compound	space group	system	theory	remark	result	measured
zinc-blende gallium(III) antimonide	-	silver substituting for gallium, 1/16 substitution	HSE06	-	calculated maximum bandgap in the neighbourhood of the Fermi energy 0.524 eV; calculated electronic gap between occupied and empty levels 0.000 eV	undoped GaSb (zincblende, F-43m): band gap = 0.81 eV (4 K)
tetragonal strontium titanium oxide	I4/mcm	vanadium substituting for strontium, 1/8 substitution	vdW-DF	doubtful: differences from other cells or methods may come from unequal k-meshes, smearings or other settings	maximum spin magnetic moment on a single atom 2.582 Bohr magnetons	-
Pt₃Cu	-	(110)-oriented film, ~10 Å slab cut parallel to {100} of the cubic parent structure, with Pd occupying the outermost Pt sites	HSE06	-	work function 5.02 eV	-
(100)-oriented Hf₂N₂O surface	C2/m	11.1 Å thin film	r2SCAN	-	surface energy per unit area 1.83 J/m²	-
Zr3RhNiAuZn3	P3	neutral Au-on-Zr antisite, 27-atom cell	HSE06	-	density of states within about 0.4 eV of the Fermi energy 0.499 states/eV per atom	-
(001)-oriented FePtNi surface	C2	10.6 Å thin film	HSE06	doubtful: it includes the strain energy of another functional's geometry	surface energy per unit area 1.67 J/m²	-
tungsten hemiboride	I4/mcm	nitrogen substituting for boron, 1/8 substitution	PBEsol	-	density of states within about 0.4 eV of the Fermi energy 0.537 states/eV per atom	-
(11-20)-oriented Ba₆Pd₂Zn surface	P-31m	3.9 Å thin film	r2SCAN	-	work function 2.25 eV	-
InTaOBr4	C2	sheet, 4 layers	PBEsol	-	ionization potential (IP) 6.16 eV	-
ThCrS3	Pnma	(100) surface, 10.6 Å film	PBEsol	not the ground state	mean NN distance 2.442 Å; slab thickness between the outermost nuclei 9.654 Å; shortest interatomic distance 2.331 Å	-
AgInP₂Se₆	P-31c	2D sheet, 4L	LDA	-	ionization potential (IP) 5.59 eV	-
AlB2-type niobium diboride	P6/mmm	aluminum substituting for boron, 12.5% Al substitution	HSE06	-	density of states within about 0.4 eV of the Fermi energy 0.284 states/eV per atom	-
Zr₂NiZn₃	P6₃/mmc	-	r²SCAN+SOC	-	density of states within about 0.4 eV of the Fermi energy 0.786 states/eV per atom	-
Fe₉Al₂Ga	P-3m1	-	SevenNet-l3i5 (machine-learned potential)	-	speed of sound (shear waves, polycrystal) 2.956 km/s; Debye temperature from elastic constants 430.5 K	-
Bi2Te3-type indium sesquitelluride	-	iodine substituting for tellurium (6-fold site), 1/21 substitution	rVV10	-	density of states within about 0.4 eV of the Fermi energy 0.354 states/eV per atom	-
InAl₂P₂Sb	Cm	-	WC	-	calculated maximum bandgap in the neighbourhood of the Fermi energy 1.045 eV; calculated electronic gap between occupied and empty levels 1.045 eV	-
RaCoO6At	P312	(11-20) surface, 5.2 Å film	PET-MAD-S 1.6 (machine-learned potential)	-	surface energy per unit area 0.77 J/m²	-
HfNi4Al3	P4/mmm	Ga substituting for Al (site 3 of 3), 1 in 12	HSE06	-	density of states within about 0.4 eV of the Fermi energy 0.363 states/eV per atom	-
In4PAs3	Cm	(010) surface, 6.4 Å film	LDA	-	ionization potential (IP) 5.14 eV	-
YAlCO	R-3m	-	r²SCANh	-	calculated maximum bandgap in the neighbourhood of the Fermi energy 1.364 eV; calculated electronic gap between occupied and empty levels 1.364 eV	-
(010)-oriented Hf₃P surface	Cmcm	15.4 Å thin film	HSE06	-	density of states within about 0.2 eV of the Fermi energy 0.636 states/eV per atom	-
wurtzite boron monophosphide	-	silicon substituting for phosphorus, 1/18 substitution	PBEsol	-	calculated maximum bandgap in the neighbourhood of the Fermi energy 0.640 eV; calculated electronic gap between occupied and empty levels 0.000 eV	undoped BP (F-43m): band gap = 2.0 eV (300 K)
(11-20)-oriented ordered Cd₀.₂₅Hg₀.₇₅Te surface	R3m	11.5 Å thin film	HISS	-	calculated E_gap 1.43 eV	-
Sb₂OSSe	C2/m	-	r²SCAN+D3(BJ)	-	E_form -0.72 eV atom⁻¹	-
Ca₄Pt₃Ag	R-3m	-	r²SCAN+SOC	-	density of states within about 0.4 eV of the Fermi energy 0.321 states/eV per atom	-
Y3MnAl3Si2	P-62m	-	PBEsol	-	net spin moment 0.21 μB/atom	-
YHBrI	P6₃mc	2D sheet, 2L	HISS	-	calculated E_gap 4.60 eV	-
GdB4	P4/mbm	N substituting for B (site 3 of 3), 1 in 32	r2SCAN	-	density of states within about 0.4 eV of the Fermi energy 0.148 states/eV per atom; spin polarisation in the vicinity of the Fermi level -10.00 %; net spin magnetisation per cell 56.05 Bohr magnetons; maximum spin magnetic moment on a single atom 6.993 Bohr magnetons	-
AgSe₂NbO₇	Cmcm	sulfur substituting for selenium, 1/8 substitution	rVV10	-	ΔE_sub -0.81 eV	-
(110)-oriented Co₃CuAl₄ surface	P4/mmm	8.0 Å thin film	r2SCAN	-	work function 4.87 eV	-
Ti₂Si₃Nb₂C₇	Cm	molybdenum substituting for niobium (site 2 of 2), 1/6 substitution	PET-OMAD-S (machine-learned potential)	-	ΔE_sub 0.72 eV	-
HfSe₅	Cmcm	neutral vacant hafnium site, 36-atom simulation cell	LDA	doubtful	net spin magnetisation per cell 0.001 Bohr magnetons; maximum spin magnetic moment on a single atom 0.000 Bohr magnetons	-